CHGNet 0.3.0 (machine-learned potential) predicts that rutile O$_2$Ti (+2% uniaxial strain along [100]) has a volume of 10.7 Å³/atom. Experiment gives unstrained O2Ti (P42/mnm) a volume of 10.41 Å³/atom (diffraction). GFN1-xTB (tight binding) predicts that ordered Ge$_{0.25}$Si$_{0.75}$ in #160 has a volume of 22.5 Å³/atom. PBE+U predicts that Ba2MnAlF9 in P21 has a volume of 15.3 Å³/atom. PBE+U gives Ge$_3$LiNiO$_8$ in #7 a volume of 13.9 Å³/atom. revPBE gives ordered Sc$_{0.75}$In$_{0.25}$N in #166 a volume of 12.1 Å³/atom. PET-OMat-S (machine-learned potential) gives Pt7Sb in Fm-3m a volume of 16.2 Å³/atom. SevenNet-l3i5 (machine-learned potential) predicts that TiZr2O6 in Immm has a volume of 10.7 Å³/atom. PBE predicts that LaY3Ni2Si6 in P6/mmm has a volume of 19.2 Å³/atom. GFN1-xTB (tight binding) gives CuPt-ordered InP$_{0.5}$As$_{0.5}$ a volume of 27.2 Å³/atom. PET-OMat-S (machine-learned potential) predicts that Ge$_4$S$_5$Zn in #139 (at 2 GPa) has a volume of 19.0 Å³/atom. PET-OMat-S (machine-learned potential) predicts that ordered W$_{0.5}$Mo$_{0.5}$N in #164 (+3% biaxial strain in the (0001) plane) has a volume of 10.6 Å³/atom. r2SCAN predicts that CuAu-ordered In$_{0.5}$Ga$_{0.5}$Sb in #115 has a volume of 32.0 Å³/atom.